* B6P3AsSb2 in Cm: DFT-r2SCAN calculated largest eigenvalue gap in the neighborhood of the Fermi level 0.742 eV, calculated HOMO-LUMO energy gap ΔEHL 0.742 eV
* diamond cubic Si: DFT (LDA) calculated largest eigenvalue gap in the neighborhood of the Fermi level 0.486 eV, calculated HOMO-LUMO energy gap ΔEHL 0.486 eV [experiment: band gap 1.12 eV (diamond structure)]
* RuSi4P4 in P1, point defect Pb_P (site 2 of 4), 1-in-16 replacement: r2SCANh calculated largest eigenvalue gap in the neighborhood of the Fermi level 0.908 eV, calculated HOMO-LUMO energy gap ΔEHL 0.505 eV, total magnetization of the cell 0.998 Bohr magnetons, maximum site-projected spin moment 0.212 Bohr magnetons [experiment: undoped RuSi4P4 (P1): optical gap 1.9 eV (at an unstated temperature, by diffuse reflectance)]
* TiO2-II in Pbcn, Re substituting for Ti, 1 in 8: DFT-HSE06 calculated largest eigenvalue gap in the neighborhood of the Fermi level 2.015 eV, calculated HOMO-LUMO energy gap ΔEHL 2.015 eV, total magnetization of the cell 3 Bohr magnetons [experiment: TiO2 (Pbcn): band gap 3.18 eV (powder, nanostructure, valence-loss EELS and UV-VIS diffuse reflectance)]
* yttrium lutetium oxide (YLuO3) in Cm: DFT-PBEsol calculated largest eigenvalue gap in the neighborhood of the Fermi level 3.974 eV, calculated HOMO-LUMO energy gap ΔEHL 3.974 eV
* Cd5ZnS4Te2 in P3m1, point defect Se_Te (site 2 of 2), 1-in-8 replacement: M05 calculated largest eigenvalue gap in the neighborhood of the Fermi level 1.712 eV, calculated HOMO-LUMO energy gap ΔEHL 1.712 eV
* ordered In0.5Al0.5P in Pmm2, neutral point defect V_P (site 3 of 6), calculated in a cell of 24 atoms: DFT-PBEsol calculated largest eigenvalue gap in the neighborhood of the Fermi level 0.567 eV, calculated HOMO-LUMO energy gap ΔEHL 0.000 eV [experiment: In0.5Al0.5P (alloy, F-43m): smallest direct gap 2.69 eV (film, 5 K)]
* GaAl2PSb2 in P1, neutral P-on-Sb antisite (site 2 of 4), 24-atom cell: DFT-HSE06 calculated largest eigenvalue gap in the neighborhood of the Fermi level 1.067 eV, calculated HOMO-LUMO energy gap ΔEHL 1.067 eV
* gallium aluminum arsenide (Ga5AlAs6) in P31m, neutral point defect V_As (site 1 of 3), calculated in a cell of 36 atoms: DFT-PBEsol calculated largest eigenvalue gap in the neighborhood of the Fermi level 0.204 eV, calculated HOMO-LUMO energy gap ΔEHL 0.000 eV
* barium titanium nickel phosphide (BaTiNiP2) in I-4m2, point defect Zn_Ni, 1-in-5 replacement: DFT-HSE06 calculated largest eigenvalue gap in the neighborhood of the Fermi level 0.482 eV
* ferroelectric LiTaO3 in R3c, Au substituting for Ta, 1 in 14: revM11 calculated largest eigenvalue gap in the neighborhood of the Fermi level 9.095 eV, calculated HOMO-LUMO energy gap ΔEHL 9.095 eV [experiment: undoped LiTaO3 (R3c): band gap 4.8 eV]
* BaHAt in P4/nmm: DFT-HSE06 calculated largest eigenvalue gap in the neighborhood of the Fermi level 3.549 eV, calculated HOMO-LUMO energy gap ΔEHL 3.549 eV